Simulation summary

Compound & Symmetry & System & Method & Calculated minimum direct band gap [eV] & experiment \\
\hline
TFE (C$_2$F$_4$) & #14 & at 3 GPa & r²SCAN+D3(BJ) & 5.760 & - \\
Rb$_2$ZnO$_2$ & #72 & - & evGW0@r²SCAN & 4.190 & - \\
sinoite (disilicon dinitride oxide) & - & -1% uniaxial strain along [001] & DFT-PBEsol & 4.997 & - \\
SrGeP$_2$ & #122 & - & DFT-r2SCAN & 1.619 & - \\
Zn$_2$VN$_3$ & #36 & on the lattice of Zn2TaN3 & GLLB-SC & 2.315 & Zn2VN3 (alloy, P63mc): band gap = 2.15 eV (film, optical transmittance edge) \\
2H-molybdenum ditelluride & - & -1.5% uniaxial strain along [0001], other dimensions held & r²SCAN+rVV10 & 1.068 & unstrained MoTe2 (P63/mmc): smallest direct gap = 1.06 eV (spectroscopic ellipsometry) \\
hexagonal lithium peroxide & #194 & +4.5% shear strain between [0001] and [11-20] & PBE0 & 5.137 & unstrained LiO (P63/mmc): optical gap = 3.0 eV (powder, 295 K, UV/Vis diffuse reflectance) \\
ScGaAl3As5 & Imm2 & - & DFT-HSE06 & 1.890 & - \\